α-silver aluminium oxide, -1.5% uniaxial strain along [1-100] | PBEsol | cell volume per atom 11 Å^3/atom [measured: unstrained AgAlO2 (P63/mmc): volume = 11.09 Å³/atom (diffraction)]
HgBeZn2S2Se2 in P2, +1.5% shear strain between [001] and [010] | DD-RSH-CAM | computed band gap E_g 2.5 eV
Mg2ScPd2 in C2/m, +1.6% uniaxial strain along [001], other dimensions held | PET-OMAD-S (machine-learned potential) (remark: without LO-TO splitting) | highest optical phonon frequency at Γ 280 1/cm
Sn2GeSSe5 in P3m1 | r2SCAN+D3(BJ) (remark: doubtful: the gap is so narrow that the bands may be inverted) | m_e* 0.43 m₀
AlIn3P2AsSb in P1 | PBEsol | frequency of the lowest Γ-point optical mode (negative values denote imaginary frequencies) 54.59 1/cm
Ba6Sr2CaZn3 in Cmm2 | HSE06 | cell volume per atom 47 Å^3/atom
Co2Si in Fm-3m, +2% biaxial strain in the (001) plane, other dimensions held | LDA | DOS within ~0.2 eV of E_F 1.506 states/eV per atom | mean magnitude of the group velocity on the Fermi surface 2.885 10⁵ m/s | spin polarization near the Fermi level -28.78 % | largest local spin magnetic moment μ_spin 0.225 Bohr magnetons | ΔE vs. the undeformed cell 13.18 meV atom⁻¹ | direction-averaged in-plane stress σ_ip (positive for tension) 8.804 GPa
TiNiSi4 in P4/mmm | HSE06 | computed band gap E_g 0.0 eV
Mg2Si (dimagnesium silicide) in P-62m | r²SCAN | ΔH_f -0.1 eV/atom [measured: Mg2Si (cubic, Fm-3m): formation enthalpy = -63.59 kJ/mol]
MgCdZn2S4 in Amm2 | r²SCAN | ΔH_f -1.1 eV/atom
Ga3AlN3Sb in Cm, +2.4% biaxial strain in the (001) plane, other dimensions held | r²SCAN (remark: without LO-TO splitting) | highest optical phonon frequency at Γ 567 1/cm
chalcopyrite lithium indium ditelluride in I-42d, +2.4% biaxial strain in the (110) plane | HSE06 | computed band gap E_g 2.1 eV [measured: unstrained LiInTe2 (tetragonal, I-42d): band gap = 1.5 eV (direct)]
MgGaAlO4 in Imma | HSE06 | ΔH_f -2.7 eV/atom
ordered AlP0.5As0.5 in R3m, +2.25% biaxial strain in the (0001) plane | r²SCAN | a-axis length 4.029 angstrom | unit cell dimension c 19.11 angstrom | calculated density 2.965 g/cc | ⟨d_NN⟩ 2.410 angstrom | d_min(P–first shell) 2.373 angstrom | longest P bond length in the first coordination shell 2.435 angstrom
KNa2Au3SbP in R3m | HSE06 | computed band gap E_g 0.7 eV
HgGeSb2 in R-3m | PBEsol | ΔH_f 0.1 eV/atom